Formula & Space group & observed & Functional & Remark & Result \\
\hline
PtAu$_2$O$_5$ & P2$_1$/m, no. 11 & - & r2SCAN meta-GGA & - & volume per atom 15.2 Å³/atom \\
Be$_2$PdCl$_6$ & C2/m, no. 12 & - & optB86b-vdW & - & calculated density 2.70 g/cm³; energy relative to the most stable decomposition products 26 meV/atom \\
AlMo$_4$N$_5$ & R3m, no. 160 & - & r2SCAN meta-GGA & - & enthalpy of formation -0.66 eV/atom \\
ZnMo$_4$O$_8$ & C2, no. 5 & - & r2SCAN+U & - & enthalpy of formation -1.81 eV/atom \\
RhO(OH) & R3m, no. 160 & - & r2SCAN+rVV10 & - & magnetization M 0.00 Bohr magnetons per atom \\
Ca$_2$PtRhF$_8$ & C2/m, no. 12 & - & HSE06 hybrid DFT & - & calculated smallest direct band-gap energy E$_g$,dir 2.13 eV; calculated density 4.96 g/cm³ \\
YIF$_8$ & I$\bar{4}$m2, no. 119 & - & r2SCAN+rVV10 & - & calculated density 4.69 g/cm³; energy relative to the most stable decomposition products 169 meV/atom; atomization energy per atom 3.97 eV/atom \\
PtCrTe$_2$ & C2/m, no. 12 & - & r2SCAN meta-GGA & - & calculated band gap 0.00 eV \\
FeGa & P4/mmm & FeGa (R-3m): volume 13.33 Å³/atom (diffraction) & r2SCAN meta-GGA & - & volume per atom 12.9 Å³/atom \\
CoAlCrBSe6 & P1 & - & r2SCAN+rVV10 & the magnetic order is undecided & magnetization M 0.17 Bohr magnetons per atom \\
CsBi (101) & P2$_1$2$_1$2$_1$, no. 19 & - & r2SCAN+rVV10 & - & γ$_{surf}$ 0.20 J/m² \\
Cr$_3$Pt$_4$Ga & Cmmm, no. 65 & - & r2SCAN meta-GGA & - & bulk modulus B 196 GPa \\